- CsKS (#216): DFT-PBEsol volume 38.7 Å³/atom
- vanadium pentoxide (#2): DFT-PBEsol volume 12.9 Å³/atom; vs measured: V2O5 (Pmmn): volume = 12.80 Å³/atom (292 K, diffraction)
- copper silver selenide (#63), P = 15 GPa: DFT-PBEsol volume 14.5 Å³/atom; vs measured: AgCuSe (Pmmn) at ambient pressure: volume = 17.57 Å³/atom (diffraction)
- Fe3TlTe3 (#176): DFT-PBE volume 23.5 Å³/atom; vs measured: volume = 22.84 Å³/atom (diffraction)
- In2NAs (#115): DFT-PBEsol volume 21.1 Å³/atom
- WCrFe4 (#164): DFT-PBE volume 11.7 Å³/atom
- LiGaAsCl (I212121), at 3 GPa: PET-MAD-S 1.6 (machine-learned potential) volume 20.9 Å³/atom
- hcp gold (#194): EAM (force field) volume 16.8 Å³/atom; vs measured: volume = 17.77 Å³/atom (diffraction)
- Hf3Ge2SiN8 (#6): PET-OMat-S (machine-learned potential) volume 14.4 Å³/atom
- NbWMo2S8 (#25), (010)-plane biaxial strain: -2%: r2SCAN+D3(BJ) volume 17.6 Å³/atom
- trigonal Se (P3221): PET-OMat-S+D3(BJ) (machine-learned potential) volume 25.3 Å³/atom; vs measured: volume = 27.10 Å³/atom (diffraction)
- α-Sn (Fd-3m): DFT (LDA) volume 33.0 Å³/atom; vs measured: volume = 34.19 Å³/atom (diffraction)
- CoNi4Si10 (R-3m), -1.5% uniaxial strain along [0001]: SevenNet-0 (machine-learned potential) volume 13.2 Å³/atom
- SrAu5 (#191), uniaxial [0001] strain of +1.5%: PET-OMat-S (machine-learned potential) volume 21.9 Å³/atom; vs measured: unstrained SrAu5 (P6/mmm): volume = 21.10 Å³/atom (diffraction)
- ordered Sn0.5Si0.5ZrO4 (#111), P = 7.5 GPa: CHGNet 0.3.0 (machine-learned potential) volume 10.7 Å³/atom
- MgZn5S4Te2 (#156): PET-OMAD-S (machine-learned potential) volume 22.6 Å³/atom